NaMgVO4 (space group Cmcm) (+1% uniaxial strain along [001]) was studied in PBEsol, where its calculated energy band gap equals 3.60 eV. PbB2GeO6 (space group R-3) (biaxially strained by -1.5% in the (0001) plane, cell otherwise fixed) was studied in HSE06@PBE, where its calculated energy band gap equals 5.13 eV. CdZn5O6 (space group P3m1) (constrained to the MgZn5O6 lattice) was studied in HSEsol, where its calculated energy band gap equals 1.61 eV. Within PBE0@PBE, rutile SnO2 (space group P4_2/mnm) (-3% uniaxial deformation along [001], cell otherwise fixed) is found to have a calculated energy band gap of 3.88 eV. Experimentally, unstrained SnO2 (tetragonal, P42/mnm) has a band gap of 3.6 eV. Li5TaO5 (space group C2/m) (-1.6% [100] uniaxial strain) was studied in PBE, where its calculated energy band gap equals 3.74 eV. HfNF (space group P-1) (biaxially strained by +2% in the (001) plane, cell otherwise fixed) was studied in HSE06@PBE, where its calculated energy band gap equals 4.14 eV. TaTiSi2 (space group Cmmm) was studied in r2SCAN+rVV10, where its calculated energy band gap equals 0.00 eV. Within GW (G₀W₀@PBE), Al2AsSb (space group P-4m2) (biaxially strained by +2% in the (001) plane, cell otherwise fixed) is found to have a calculated energy band gap of 0.99 eV. HfC (space group Fm-3m) (constrained to the NbC lattice) was studied in PBEsol, where its calculated energy band gap equals 0.00 eV. Within HSE06@PBE, CdZnSn2O6 (space group R3) is found to have a calculated energy band gap of 2.98 eV. Within HSE06, CrPS4 (space group C2/m) (ε_biax = -2.25% in the (001) plane) (remark: doubtful: the step to a band edge, which was taken from another method's bands, may not hold here) is found to have a calculated energy band gap of 1.80 eV. Experiment gives unstrained CrPS4 (C2/m) an optical gap of 1.4 eV (optical absorption edge). Within r²SCAN, AgSbTe2 (space group P4/mmm) is found to have a calculated energy band gap of 0.00 eV. When AgSbTe2 (Fm-3m) is measured, the band gap is 0.01 eV (very narrow gap, indirect). CuZnSn2O6 (space group R3) (constrained to the CdZnSn2O6 lattice) was studied in PBE, where its calculated energy band gap equals 0.00 eV. Ti2TaNbSi2Ge2 (space group Pmm2) was studied in r2SCAN+rVV10, where its calculated energy band gap equals 0.00 eV. spinel MnTi2O4 (+1% [110] uniaxial strain) was studied in PBEsol, where its calculated energy band gap equals 0.00 eV. hexagonal diamond (C) was studied in AM05, where its calculated energy band gap equals 3.25 eV. Experiment gives C (diamond, Fd-3m) a band gap of 5.48 eV (298 K).